| compound | symmetry | case | experiment | method | remark | result |
|---|---|---|---|---|---|---|
| B2 PdCu | Pm-3m, #221 | Ge_Cu, 1 in 16 | - | DFT (LDA) | - | N(E) within ~0.4 eV of EF 0.667 states/eV per atom |
| LaPtBN | P4/nmm, #129 | Y_La, 1 in 8 | - | TM | doubtful: it includes the strain energy of another functional's geometry | substitution energy -0.1 eV |
| V3Rh5 | Amm2, #38 | neutral Va_Rh (site 1 of 3), 32-atom cell | - | DFT-HSE06 | - | N(E) within ~0.4 eV of EF 0.499 states/eV per atom; spin polarisation of the electronic states near the Fermi level 13.51 %; M_tot per cell 16.12 μ_B; maximum site-projected spin moment 1.989 μ_B |
| HfZrTi2N4 | R-3m | neutral H interstitial, 32-atom cell | - | DFT-PBEsol | - | N(E) within ~0.4 eV of EF 0.371 states/eV per atom |
| SrCaZn2Si2 | P-3m1, #164 | neutral Ca_Zn, 24-atom cell | - | DFT-PBEsol | - | N(E) within ~0.4 eV of EF 0.337 states/eV per atom |
| TaMo8(110) surface | I4/mmm, #139 | 6.7 Å film | - | DFT-r2SCAN | - | average nearest-neighbor distance 2.687 Å; film thickness (nucleus to nucleus) 4.386 Å; shortest nearest-neighbor distance 2.678 Å |
| Ta2PdSe6 | C2/m, #12 | As_Se (site 3 of 3), 1 in 30 | - | MS-B86bl | - | N(E) within ~0.4 eV of EF 0.215 states/eV per atom |
| HAlSO5 | C2/c, #15 | Ge_Al, 1 in 4 | - | DFT-r2SCAN | - | unit cell dimension a 7.248 Å; lattice parameter b 7.086 Å; lattice parameter c 7.118 Å; average of the 6 shortest interatomic distances from the doping site 2.067 Å; relative change in volume per atom 3.488 % |
| MoWCrPdN | Pmmm | - | - | DFT-r2SCAN | - | V/N 13 Å3/atom |
| Ba5Al5Sn | P-6m2, #187 | Cd_Sn, 1 in 4 | - | DFT-r2SCAN | - | substitution energy 1.8 eV |
| Mg2VI6 | C2/m, #12 | nanosheet, 1 layer | - | rVV10 | - | ionisation energy 4.9 eV |
| L21 MnCo2Ge | - | - | ordered moment = 3.25 μB (for Mn, XMCD) | LDA+SOC | - | N(E) within ~0.4 eV of EF 0.543 states/eV per atom; maximum site-projected spin moment 2.924 μ_B; max. abs. orbital moment on a single atom 0.031 μ_B |
| Ni3Pt5Si4 | I-42m | - | - | PBEsol+DMFT | - | calculated band gap 0.0 eV |
| CoPd5Cu6Sn4 | Fmmm, #69 | - | - | PBEsol+DMFT | - | calculated band gap 0.0 eV |
| Co2ZrSi2 | I4/mmm | Hf substituting for Co, 1 in 10 | - | TM | doubtful: it includes the strain energy of another functional's geometry | substitution energy 2.3 eV |
| Cu5In | P-62m, #189 | Pb_In, 1 in 6 | - | SOGGA11 | doubtful: it includes the strain energy of another functional's geometry | substitution energy 0.5 eV |
| alpha2-Ti3Al | - | neutral Vac_Al, 24-atom cell, Al-rich | - | DFT (LDA) | doubtful: it includes the strain energy of another functional's geometry | energy of formation 4.1 eV |
| Sc3NiZn2(101) surface | P4/mmm, #123 | 12.3 Å film | - | DFT-r2SCAN | - | average nearest-neighbor distance 2.705 Å; film thickness (nucleus to nucleus) 11.28 Å; shortest nearest-neighbor distance 2.475 Å |
| roterbärite (CuPdBiSe3) | - | (010) surface, 7.9 Å film | - | HISS | - | calculated minimum direct band gap 0.940 eV |
| PtAg2(10-11) surface | P-3m1, #164 | 11.4 Å film | - | BLYP | doubtful: it includes the strain energy of another functional's geometry | surface energy γ 0.7 J/m^2 |
| BaZnOS(100) surface | Pca21, #29 | 12.5 Å film | bulk BaZnOS (Cmcm): band gap = 3.9 eV (powder, diffuse reflectance) | HSEsol | doubtful: differences from other cells or methods may come from unequal k-meshes, smearings or other settings | calculated band gap 3.1 eV |
| Ca2Ni2Zn | Immm, #71 | neutral Vac_Ni, 40-atom cell | - | BLYP | - | N(E) within ~0.4 eV of EF 0.552 states/eV per atom |
| TiPt7 | C2/m, #12 | Mo_Ti, 1 in 4 | - | r2SCAN+SOC | - | N(E) within ~0.4 eV of EF 0.851 states/eV per atom |
| CsCl-type LaIn | - | - | a = 3.985 Å (CsCl type, 298 K) | DFT-r2SCAN | - | unit cell dimension a 3.958 Å; calculated density 6.795 g/cm3; average nearest-neighbor distance 3.428 Å; average distance from La to its 8 nearest neighbors 3.428 Å |